Simulation summary

## marcasite-type FeSe2 in Pnnm, neutral Se interstitial, 24-atom cell
PBE results
largest spin moment on one atom: 0.794 μB

## Al2AsSb(11-20) surface in R3m, 4.2 Å thick film
PBEsol results
electron affinity: 3.56 eV

## Hf4S5Se3 in Cm, ultrathin sheet, 1-layer-thick film
HSE06@PBE results
electron affinity: 4.68 eV

## Ca5Si3 in Fmmm, Ni dopant on a Si site (8-fold site), substituted fraction x = 1/12
PBEsol results
lattice constant a: 10.69 Å
lattice constant b: 10.69 Å
lattice constant c: 14.49 Å
mean distance from the doped site to its 8 nearest neighbours: 3.172 Å
change in volume per atom: -0.475 %

## CaCo2Ge2 in I4/mmm
PBE results
volume: 16.4 Å³/atom

## HfZrTa2Se8, sheet
PBE results
energy of formation: -1.04 eV/atom

## HfSeTe in P3m1
PBE+D3(BJ) results
energy of formation: -1.07 eV/atom

## GaInSSe in R3m, ultrathin sheet, 2-layer slab
PBE+D3 results
mean electron mass: 0.16 m_e

## L11 CuNi, neutral Ni vacancy defect, 32-atom supercell
PBEsol results
remark: doubtful: the cells may be in different spin or electronic states, so their differences needn't come from the stated change
spin polarisation near the Fermi level: -17.69 %
net spin moment of the cell: 2.557 μB
largest spin moment on one atom: 0.227 μB

## CdMg2O4Zn in P3m1
PBE results
energy of formation: -1.91 eV/atom

## lead sulfite (PbSO3) in P2_1/m, (010) facet, 5.3 Å thick film
HSE06@PBE results
electron affinity: 2.56 eV

## MoS2Se2W in P3m1, neutral S vacancy defect (site 2 of 4), 36-atom supercell
PBE results
computed widest gap near the Fermi level: 0.205 eV
computed gap between filled and empty levels: 0.049 eV
experiment: MoS2Se2W (alloy, P63/mmc): optical gap 1.74 eV (nanostructure, UV-Vis absorbance)